Computed values

At the GGA-PBEsol level, Al2GaB2N5 in No. 8 (+1% uniaxial strain along [001]) shows a calculated VBM–CBM gap of 2.83 eV. At the r2SCAN meta-GGA level, Ge2Sb2S5 in No. 8 (+1.6% uniaxial strain along [001], other dimensions held) (remark: doubtful: the cells may differ in a second way, such as a distortion that only some of them made, so their differences needn't come from the stated change) shows a calculated E_g^dir of 0.539 eV. At the rev-vdW-DF2 level, ordered W0.5Mo0.5Te2 in No. 187 (remark: without LO-TO splitting) shows a highest phonon wavenumber at q = 0 (without LO–TO splitting) of 283 cm-1. According to GGA-PBEsol, ordered Ga1.5Al0.5O3 in No. 8 (+2% uniaxial strain along [001]) has a mean atomic volume of 10.3 Å^3/atom. At the MS2 level, RbCl in P63/mmc (remark: without LO-TO splitting) shows a highest phonon wavenumber at q = 0 (without LO–TO splitting) of 130 cm-1. Experimentally, RbCl (Fm-3m) has a highest zone-centre phonon of 118 cm⁻¹ (film, far-infrared transmission). According to GGA-PBE, CSi5N8 in R-3m (remark: doubtful) has a formation energy of -0.27 eV/atom. At the PET-OMAD-S (machine-learned potential) level, orthorhombic Ni3Sb (+2% uniaxial strain along [001]) shows a mean atomic volume of 12.5 Å^3/atom. Experimentally, unstrained Ni3Sb (Pmmn) has a volume of 13.02 Å³/atom (diffraction). At the WC level, FeB (iron monoboride) in No. 62 (+1.2% uniaxial strain along [010]) shows a net magnetic moment μ of 0.55 μB/atom. Measurements on unstrained FeB (Pnma) find a saturation moment per atom of 0.56 μB (extrapolated to 0 K). At the r2SCAN meta-GGA level, LiZnCrF6 in P-31c shows a largest atomic spin magnetic moment of 2.870 μB. According to DFT-LDA, ordered Sn0.5Ge0.5S in No. 36 (remark: without LO-TO splitting) has a highest phonon wavenumber at q = 0 (without LO–TO splitting) of 301 cm-1. At the PET-OMat-S (machine-learned potential) level, Ti2CN in No. 8 shows a mean atomic volume of 9.9 Å^3/atom. According to GGA-PBEsol, tetragonal VPbO3 (+2.25% biaxial strain in the (001) plane, other dimensions held) (remark: doubtful) has a directionally averaged hole effective mass (harmonic mean) of 4.442 m_e. At the GGA-PBE level, CsCl in Pm-3m (on the lattice of CsBr) shows a nearest-neighbor distance averaged over all atoms of 3.805 Å and an avg. NN distance at the Cl site (8 neighbors) of 3.805 Å. According to GGA-PBE, SnSi2C3 in P3m1 (-1% biaxial strain in the (0001) plane) (remark: without LO-TO splitting) has a highest phonon wavenumber at q = 0 (without LO–TO splitting) of 876 cm-1. According to MEAM (force field), β-cobalt aluminide (at 6 GPa) has a mean atomic volume of 11.3 Å^3/atom. According to GGA-PBE, GeC7 in No. 215 has a shear modulus (VRH average) of 305.0 GPa, a Hill Young's modulus E_H of 693.7 GPa, an elastic stiffness coefficient c11 of 672.0 GPa, an elastic stiffness coefficient c12 of 141.9 GPa and an elastic stiffness coefficient c44 of 335.0 GPa.